DFT results

TaMo2S3Se3 [No. 8], +1% biaxial strain parallel to (001) / DFT (LDA) / calculated VBM–CBM gap: 0.0 eV
HfRhAgSn [No. 216] / DFT-PBEsol (remark: without LO-TO splitting) / highest-frequency Γ mode without LO–TO splitting: 149 1/cm
Co4Pd3 [No. 166] / PBEsol+DMFT / largest long-lived d-shell local moment in the paramagnetic state: 1.281 Bohr magnetons / instantaneous d-shell moment (maximum over sites): 1.806 Bohr magnetons / quasiparticle mass renormalization: 2.865
U3RuRh2Sn3 [No. 174], +0.5% biaxial strain parallel to (0001) / BEEF-vdW / density of electronic states g(E) within roughly 0.2 eV on either side of the Fermi level: 1.434 states/eV per atom / electron spin polarization in an energy window around EF: 70.63 % / maximum site-projected spin moment: 2.151 Bohr magnetons / strain energy Es: 0.291 meV per atom / average in-plane stress (tensile positive): 0.695 GPa
Zr2CrWTa4C8 [P-1], -3% biaxial strain in the (001) plane / PBEsol+DMFT / calculated VBM–CBM gap: 0.0 eV
PtSnSe3 [No. 12], sheared by +3.6% between the [100] and [010] axes / r2SCAN+rVV10 / average nearest-neighbour interatomic distance: 2.486 angstrom / shortest Se nearest-neighbour distance: 2.459 angstrom / longest Se–X distance (X = first-shell neighbor): 2.585 angstrom
SiS2 [C2/c] / DFT-PBEsol / ΔHf: -0.5 eV/atom; vs measured: SiS2 (Ibam): formation enthalpy = -250 kJ/mol (298 K, thermochemical tables)
C5H4N2S2 [P21/m] / r2SCAN+D3(BJ) / electron effective mass m*: 1.40 m_e
Bi3PTe6 [No. 160] / DFT-HSE06 / calculated VBM–CBM gap: 0.5 eV
HfNb6C2N5 [No. 44] / DFT-r2SCAN / cell length a: 3.153 angstrom / lattice parameter b: 4.421 angstrom / lattice parameter c: 22.22 angstrom / D_calc: 8.899 g/cm^3 / average nearest-neighbour interatomic distance: 2.198 angstrom / shortest C nearest-neighbour distance: 2.185 angstrom
CoSi2 [No. 191] / PBEsol+DMFT / calculated VBM–CBM gap: 0.0 eV
ZnTaNi2 [No. 123], at the lattice parameters of MgTaNi2 / optB86b-vdW / density of electronic states g(E) within roughly 0.2 eV on either side of the Fermi level: 0.826 states/eV per atom / mean carrier speed at the Fermi energy: 3.142 10⁵ m/s
ScMnSi [No. 62], at the lattice parameters of ScMnGe / DFT-PBEsol / total magnetic moment per atom: 0.0 μB per atom
Ag2Zn2AlGaSe6 [No. 1], [010] axis strained uniaxially by -3% / r2SCAN+D3(BJ) / mean atomic volume: 23 Å3/atom
Sc5Ag4Zn [No. 123], [110] axis strained uniaxially by -4.5% / DFT-r2SCAN / cell length a: 3.306 angstrom / lattice parameter c: 17.70 angstrom / D_calc: 6.202 g/cm^3 / average nearest-neighbour interatomic distance: 2.878 angstrom / shortest Zn nearest-neighbour distance: 2.827 angstrom / longest Zn–X distance (X = first-shell neighbor): 2.916 angstrom
Bi2RuFeO6 [No. 8] / LAK / density of electronic states g(E) within roughly 0.2 eV on either side of the Fermi level: 0.218 states/eV per atom / electron spin polarization in an energy window around EF: -99.94 % / maximum site-projected spin moment: 4.110 Bohr magnetons